Computed values

According to HSE06, the (111) facet of ceria (CeO₂) (Fm3̄m, #225) (12.5-Å-thick slab) has an electron affinity (EA) of 3.7 eV. Measurements on CeO2 (Fm-3m) find an electron affinity of 4 eV (from conduction band minimum versus vacuum).

At the HSE06 level, Ti3Pd4Sb4 (I-42m) shows a ΔEf of -0.8 eV/atom.

According to r²SCAN, a neutral F vacancy (site 2 of 3) in MoMnF5 (C2/c) (28-atom cell, from the pure elements) (remark: doubtful: it includes the strain energy of another functional's geometry) has an energy of formation of 5.8 eV.

According to PBEsol, a Hf substitutional on Zr (Hf(Zr)) (next to 4 Mg and 8 Zr) in tetragonal MgZr₄Zn (P4/mmm, #123) (1 out of 16) has a density of electronic states g(E) within roughly 0.4 eV on either side of the Fermi level of 0.968 states/eV per atom.

According to BLYP+D3, tetragonal NaMg₂AlSe₄ (I4̄2m, #121) (remark: doubtful: it includes the strain energy of another functional's geometry) has a ΔEf of -1.5 eV/atom.

According to optB88-vdW+U+SOC, a Pt substitutional on Bi (Pt(Bi)) (next to 3 S) in sulphotsumoite (Bi₃Te₂S) (1 out of 18) has a calculated energy gap between occupied and unoccupied states of 0.000 eV.

According to r²SCAN, a freestanding sheet of monoclinic Mo₂Se₃Te (C2/m, #12) (1 layer thick) has a calculated E_gap of 1.5 eV. In experiments on Mo2Se3Te (alloy, P63/mmc), the optical gap is 1.42 eV (1 layer, photoluminescence peak).

At the r²SCAN level, a Sn substitutional on Ga (Sn(Ga)) in monoclinic CrGaF₄ (C2/c, #15) (1 out of 6) shows a net spin magnetic moment per cell of 19 μB and a maximum spin magnetic moment on a single atom of 2.719 μB.

At the PBEsol level, orthorhombic YFe₄P₁₀Se₂ (Imm2, #44) (small pair separation) shows a density of electronic states g(E) within roughly 0.4 eV on either side of the Fermi level of 0.199 states/eV per atom and a pairwise interaction energy ΔE_int (positive = repulsive) of 0.884 eV.

At the optB88-vdW level, NbV3Mo2Si2 (Pmm2) (remark: doubtful: it includes the strain energy of another functional's geometry) shows a ΔEf of -0.3 eV/atom.

According to SevenNet-0+D3(BJ) (machine-learned potential), tetragonal Cs₂MgMnF₆ (P4/mmm, #123) has a bulk modulus K of 60 GPa.

According to r²SCAN, orthorhombic Sr₄SnSiO₈ (F222, #22) has a ΔEf of -2.9 eV/atom.

At the PBEsol level, a neutral Zn-on-Pd antisite defect (Zn(Pd)) (site 3 of 5) in tetragonal ScPd₁₄Zn (P4/mmm, #123) (vs. pure elements, 32 atoms/cell) shows an energy of formation of -1.2 eV.

According to PBEsol+DMFT, tetragonal Sc₄Mn₄PbSi₃ (I4mm, #107) has a calculated E_gap of 0.0 eV.

According to rev-vdW-DF2, a freestanding sheet of tetragonal TlCuSe (P4/nmm, #129) (number of layers: 2) has an electron affinity (EA) of 3.0 eV.

According to HISS, the (110) facet of monoclinic AgMnBr₃ (C2/m, #12) (11.5-Å-thick slab) (remark: doubtful: it includes the strain energy of another functional's geometry) has a specific surface energy of 0.1 J/m2.